Formula & Symmetry & System & experimental value & Method & Remark & Result \\
\hline
W2Se3Te & - & sheet, -1% biaxial strain in its plane & - & HSE06 & doubtful & electron affinity χ 3.57 eV \\
TiTe$_{2}$ & Fd$\bar{3}$m, cubic & - & TiTe2 (P-3m1): volume = 26.76 Å³/atom (diffraction) & PBEsol & - & volume 26.2 Å^3/atom \\